{"compound": "Sn5ZnO6", "space_group": "Pm, #6", "method": "HSE06@PBE", "calculated direct band gap [eV]": 2.292}
{"compound": "MgSiO3", "space_group": "C2/m, #12", "system": "(100) surface, 18.5-Å-thick slab", "method": "vdW-DF", "calculated direct band gap [eV]": 4.839, "experiment": "bulk MgSiO3 (enstatite, Pbca): band gap 8.8 eV (300 K, normal-incidence specular reflectance)"}
{"compound": "SiO2", "space_group": "Pna21, #33", "method": "HSEsol", "calculated direct band gap [eV]": 7.365, "experiment": "SiO2 (P42/mnm): optical gap 8.75 eV (single crystal, 290 K, optical absorption threshold)"}
{"compound": "wurtzite GaP", "space_group": "P63mc", "method": "PBE+D3", "calculated direct band gap [eV]": 1.361, "experiment": "GaP (wurtzite, P63mc): band gap 2.13 eV (nanostructure, 4 K)"}
{"compound": "Bi2Sb2SeSTe4", "space_group": "Cm, #8", "system": "two-dimensional crystal, 3 monolayers", "method": "optB88-vdW", "remark": "doubtful: the gap is so narrow that the bands may be crossed or inverted", "calculated direct band gap [eV]": 0.113}
{"compound": "Y2ScInN4", "space_group": "I4/mmm, #139", "system": "(100) surface, 4.8-Å-thick slab", "method": "DFT (PBE)", "calculated direct band gap [eV]": 0.449}
{"compound": "SnGeN2", "space_group": "Ima2", "method": "DFT (PBE)", "calculated direct band gap [eV]": 1.520}
{"compound": "LaYO3", "space_group": "P3m1, #156", "method": "HSE06@PBE", "calculated direct band gap [eV]": 6.318}
{"compound": "SnGe", "space_group": "R-3m", "system": "(11-20) surface, 6.6 Å film, hydrogen-capped", "method": "DFT (PBE)", "calculated direct band gap [eV]": 0.748}
{"compound": "Bi2O2S", "space_group": "I4/mmm, #139", "method": "HSE03", "calculated direct band gap [eV]": 2.163}
{"compound": "HgTe", "system": "thin (110)-oriented layer, approximately 14 Å thick, with Se on the outermost Te sites", "method": "GLLB-SC", "calculated direct band gap [eV]": 0.360}
{"compound": "Rb4IrAuC4", "space_group": "P-3m1", "method": "HSE06@PBE", "remark": "doubtful: the k-mesh, or the interpolation on it, may be too coarse", "calculated direct band gap [eV]": 1.150}